DFT results

compound & symmetry & system & functional & remark & result & experimental value \\
\hline
scandium tantalum oxide ScTaO$_{4}$ & C2/c & n-type carriers & r2SCAN+SOC & - & peak thermoelectric power factor per relaxation time at 300 K 13 ×10¹⁰ W/(m K² s); peak thermoelectric power factor per relaxation time at 600 K 35 ×10¹⁰ W/(m K² s); peak thermoelectric power factor per relaxation time at 900 K 47 ×10¹⁰ W/(m K² s) & - \\
anti-rutile Ti$_{2}$N & - & - & r²SCAN & - & temperature derivative of thermal pressure in the a direction at 300 K 3.5 MPa/K; b-axis thermal pressure coefficient at 300 K 3.5 MPa/K; thermal pressure slope ∂P$_{th}$/∂T along c at 300 K 3.9 MPa/K & - \\
Sc4Ni3Rh & Pmmm & - & r²SCAN & - & Drude plasma energy 5.8 eV; square root of the mean-square Fermi velocity 0.58 ×10⁶ m/s; spin-summed density of states at the Fermi energy 0.60 per eV per atom; total e–ph coupling constant 0.24; transport electron-phonon coupling constant 0.28; phonon energy at which the cumulative transport electron-phonon coupling reaches half its total 14 meV & - \\
MoPt2-type VPt$_{2}$ & - & - & r²SCAN & - & relative change in cell parameter a (%) for a relative volume change of 1% 0.34; per cent change in b-axis length for a unit-cell volume change of 1 per cent 0.32; percent c-axis strain at 1% volumetric strain 0.34 & - \\
Cu2 Ga2 S3 Se1 & C2 & - & r2SCAN+SOC & The undoped crystal's own electrons and holes change the coefficient by 10 μV/K or more up to 10¹⁸ per cm³ at 900 K, and the second set's often at heavier doping and lower temperature too. Those values hang on the gap, and on giving electrons and holes the same relaxation time. r2SCAN usually makes a gap too narrow. HSE06 gives these bands a gap of 1.93 eV & conductivity-to-relaxation-time ratio (undoped, most conductive direction, 600 K) 0.00014 ×10¹⁸ per Ω m s; conductivity-to-relaxation-time ratio (undoped, most conductive direction, 900 K) 0.0088 ×10¹⁸ per Ω m s; undoped σ/τ along the second-best conducting axis at 600 K 0.00012 ×10¹⁸ per Ω m s; undoped σ/τ along the second-best conducting axis at 900 K 0.0083 ×10¹⁸ per Ω m s; undoped conductivity-to-relaxation-time ratio in the third most conductive principal direction at 600 K 0.00012 ×10¹⁸ per Ω m s; undoped conductivity-to-relaxation-time ratio in the third most conductive principal direction at 900 K 0.0078 ×10¹⁸ per Ω m s & - \\
kappa-Ga2O3 & Pna21 & at 300 K & r²SCAN & - & κ$_{lat}$ (a axis) 3.5 W/m-K; κ$_{ph}$ ∥ b 3.1 W/m-K; LTC along the c-axis 2.2 W/m-K & Ga2O3 (Pna21): thermal conductivity 3.2 W/(m K) (film, 320 nm, 295 K, time-domain thermoreflectance), thermal conductivity 2.26 W/(m K) (film, 689 nm, along c, 293 K, frequency-domain thermoreflectance) \\
BaAl2As2 & P21/c & - & r2SCAN+SOC & The undoped crystal's own electrons and holes change the coefficient by 10 μV/K or more up to 10¹⁸ per cm³ at 900 K, and the second set's often at heavier doping and lower temperature too. Those values hang on the gap, and on giving electrons and holes the same relaxation time. r2SCAN usually makes a gap too narrow. HSE06 gives these bands a gap of 1.51 eV & conductivity-to-relaxation-time ratio (undoped, most conductive direction, 600 K) 5.2e-05 ×10¹⁸ per Ω m s; conductivity-to-relaxation-time ratio (undoped, most conductive direction, 900 K) 0.0053 ×10¹⁸ per Ω m s; undoped σ/τ along the second-best conducting axis at 600 K 3.5e-05 ×10¹⁸ per Ω m s; undoped σ/τ along the second-best conducting axis at 900 K 0.0040 ×10¹⁸ per Ω m s; undoped conductivity-to-relaxation-time ratio in the third most conductive principal direction at 600 K 2.5e-05 ×10¹⁸ per Ω m s; undoped conductivity-to-relaxation-time ratio in the third most conductive principal direction at 900 K 0.0030 ×10¹⁸ per Ω m s & - \\
zinc-blende CdS & F-43m & electrons & r2SCAN+SOC & - & S (300 K, doping 1e+18 cm⁻³) -259 μV/K; S (300 K, doping 1e+19 cm⁻³) -98 μV/K; S (300 K, doping 1e+20 cm⁻³) -27 μV/K & - \\
Sr2PdO3 & Immm & - & r²SCAN & - & bulk modulus of elasticity 105 GPa & - \\
lutetium telluride LuTe$_{3}$ & Cmcm & - & r2SCAN+SOC & The undoped crystal's own electrons and holes change the coefficient by 10 μV/K or more up to 10²⁰ per cm³ at 300 K, up to 10²¹ at 600 K and up to 10²¹ at 900 K, and the second set's often at heavier doping and lower temperature too. Those values, of which some even have their sign reversed, hang on the overlap, and on giving electrons and holes the same relaxation time. r2SCAN can close a real gap & intrinsic c-axis conductivity per unit relaxation time (σ$_{c}$/τ) at T = 300 K 1100 ×10¹⁸ per Ω m s; intrinsic c-axis conductivity per unit relaxation time (σ$_{c}$/τ) at T = 600 K 1100 ×10¹⁸ per Ω m s; intrinsic c-axis conductivity per unit relaxation time (σ$_{c}$/τ) at T = 900 K 1100 ×10¹⁸ per Ω m s & - \\
MnFe(PO4)2 & Pmc21 & - & HSE06 & - & high-frequency dielectric constant 3.59; refractive index (RI) 1.89; double refraction 0.104; reflectance in the transparent region below the gap 0.096; electronic polarisability 15.1 Å³ per formula unit & - \\
Ba4 F6 O1 & P4$_{2}$/nmc & - & r²SCAN & - & gravimetric heat capacity at constant volume (298 K) 0.375 J/g·K & - \\